{"compound": "orthorhombic NaNiPO4·H2O", "space_group": "Pmn21", "method": "r2SCAN+U+rVV10", "enthalpy of formation [eV/atom]": -1.85}
{"compound": "cubic mercuric telluride (HgTe)", "space_group": "Pm-3m", "method": "r2SCAN+D4", "volume [Å³ per atom]": 26.7, "observed": "HgTe (F-43m): volume 33.50 Å³/atom (diffraction)"}